Calculated properties

Calculations on ordered CdS0.5Te0.5 in No. 31 (at 2 gigapascals) with HSE06 yield a calculated lowest direct bandgap of 1.310 eV.
With HSE06, we obtain for ScSb2S4Br in C2/m a calculated lowest direct bandgap of 2.065 eV.
Calculations on chalcopyrite AlCuSe2 in No. 122 (biaxially strained by +2% in the (100) plane) with SCAN+rVV10 yield a calculated lowest direct bandgap of 1.335 eV. In the lab, unstrained AlCuSe2 (chalcopyrite, I-42d) shows a band gap of 2.71 eV.
With MS2, we obtain for IMgNSr in No. 164 a calculated lowest direct bandgap of 1.328 eV.
With HSE06@PBE, we obtain for thiogallate-type Al2CdS4 a calculated lowest direct bandgap of 4.019 eV. When it is measured, the band gap is 4.2 eV (tetragonal, approximate).
With LDA, we obtain for ordered Al0.5Ga0.5N in No. 160 (biaxially strained by -1.6% in the (0001) plane) a calculated lowest direct bandgap of 2.827 eV.
With HSE06+D3, we obtain for CdI2-type NiO2 (shear strain of +2.4% between the [1-100] and [0001] directions) a calculated lowest direct bandgap of 2.831 eV, a strain energy per atom of 0.112 meV/atom and a shear stress σs of 0.038 GPa.
Calculations on Ga2In3P2Sb3 in No. 5 (biaxially strained by -0.8% in the (010) plane) with GW (G₀W₀@HSE06) yield a calculated lowest direct bandgap of 1.000 eV.
With PBEsol, we obtain for ordered In0.5Ga0.5N in No. 115 (biaxially strained by +2% in the (100) plane) (remark: doubtful: the gap is so narrow that the bands may be crossed or inverted) a calculated lowest direct bandgap of 0.073 eV. Experimentally, In0.5Ga0.5N (alloy, wurtzite, P63mc) has a band gap of 1.75 eV (film, 295 K, optical absorption).
With r²SCAN+D3(BJ)-ATM, we obtain for H5KNa2Zn in No. 71 ((001) in-plane biaxial strain of -1.5%, no out-of-plane cell relaxation) a calculated lowest direct bandgap of 2.341 eV.
With HSE06+D3(BJ), we obtain for AlInSSe in No. 6 a calculated lowest direct bandgap of 1.962 eV.
Calculations on KLiS in P63/mmc with PBEsol yield a calculated lowest direct bandgap of 2.813 eV.
Calculations on InAlBSb3 in Pmn21 with r2SCAN yield a calculated lowest direct bandgap of 0.334 eV.
With HSE06, we obtain for LiZnP in F-43m (-2% biaxial strain in the (111) plane) a calculated lowest direct bandgap of 2.600 eV.
With HSE06+D3(BJ), we obtain for BiF5N2 in No. 71 (shear strain of +2.4% between the [010] and [100] directions) a calculated lowest direct bandgap of 4.849 eV, a strain energy per atom of 0.273 meV/atom and a shear stress σs of 0.090 GPa.
Calculations on F6IrK2Na in No. 225 with LDA yield a calculated lowest direct bandgap of 2.330 eV.
Calculations on Br3ClH3I2Y3 in No. 8 with HSE06+D3(BJ) yield a calculated lowest direct bandgap of 4.403 eV and a mh* (harmonic average over directions) of 1.502 mₑ.
With B1WC, we obtain for Ga4NP3 in No. 156 (remark: doubtful: the k-mesh, or the interpolation on it, may be too coarse) a calculated lowest direct bandgap of 0.375 eV.
Calculations on As2Ba3P in No. 189 with HSE06 yield a calculated lowest direct bandgap of 1.181 eV.
With HSE06, we obtain for MgHgS2 in P3m1 a calculated lowest direct bandgap of 1.626 eV.
With v2-sregTM, we obtain for AsCa4OSb in No. 107 (biaxially strained by +0.8% in the (100) plane) a calculated lowest direct bandgap of 1.450 eV.
Calculations on MgO6TeTi in No. 149 with mBEEF yield a calculated lowest direct bandgap of 3.039 eV.
Calculations on GeHg3S4 in No. 1 with HSE06+D3(BJ) yield a calculated lowest direct bandgap of 2.764 eV, a Voigt–Reuss–Hill shear modulus of 21.14 GPa, a VRH Young's modulus of 55.01 GPa and a Poisson's ratio (Voigt–Reuss–Hill average) of 0.301.
Calculations on Ge2NiPtTi2 in No. 160 (+1% uniaxial strain parallel to [0001]) with HSE06 yield a calculated lowest direct bandgap of 1.669 eV.